First-principles data

r2SCAN+rVV10 run on La9Bi5O5 in P4/n finished: heat of formation = -2.4 eV per atom
r²SCAN run on La16CoNi11Rh4 in Fmm2, no spin finished: heat of formation = -0.4 eV per atom
r²SCAN run on Zr3Ru3Ge2B in P-62m finished: heat of formation = -0.8 eV per atom
r2SCAN+U run on Cu8FeAl15O32 in C2/m finished: heat of formation = -2.5 eV per atom
r²SCAN run on BaIrO3 in C2/c finished: heat of formation = -1.8 eV per atom
r²SCAN run on MoIrSi in Pnma finished: heat of formation = -0.6 eV per atom
r²SCAN run on SmFeSi in P4/nmm finished: heat of formation = -0.5 eV per atom
r²SCAN run on Y2MgCo2 in Immm finished: heat of formation = -0.1 eV per atom
r2SCAN+rVV10 run on β-SnF2 finished: heat of formation = -2.4 eV per atom [lab value: SnF2 (C2/c): formation enthalpy -648.5 kJ/mol, or -2.24 eV/atom (298.15 K)]
HSE06+D3 run on CdAlAsSe in Pca21 finished: heat of formation = -0.6 eV per atom
HSE06 run on K2Ti4O9 in C2/m finished: heat of formation = -3.0 eV per atom
r²SCAN run on YNiIn2 in Cmcm finished: heat of formation = -0.5 eV per atom
r²SCAN run on Ag2MgSnSe4 in I-4 finished: heat of formation = -0.6 eV per atom
r2SCAN+U run on Mg2CoTa2O8 in C2/c finished: heat of formation = -2.9 eV per atom
r2SCAN+rVV10 run on ordered AgIn0.5Ga0.5TeSe in C2 finished: heat of formation = -0.4 eV per atom
HSE06 run on LiAg3Ta12O32 in P222 finished: heat of formation = -2.6 eV per atom
r²SCAN run on HfZr2N4 in Pnma finished: heat of formation = -1.7 eV per atom
r²SCAN run on KCu2VS4 in Ama2 finished: heat of formation = -1.0 eV per atom
r²SCAN run on Zr5BN4 in C2/m finished: heat of formation = -1.7 eV per atom
r2SCAN+rVV10 run on K4UTeO8 in Cmmm, spin polarization neglected finished: heat of formation = -2.3 eV per atom
r²SCAN run on Sm2Ir3Ga9 in Cmcm finished: heat of formation = -0.8 eV per atom
r²SCAN run on L12 ScAl3 in Pm-3m, spin polarization neglected finished: heat of formation = -0.5 eV per atom [lab value: ScAl3 (L12 ordered cubic, Pm-3m): formation enthalpy -174 kJ/mol (300 K)]
r2SCAN+rVV10 run on Sc4C3 in Pm-3m finished: heat of formation = -0.4 eV per atom
r²SCAN run on Gd3InSi in Cmmm finished: heat of formation = -0.6 eV per atom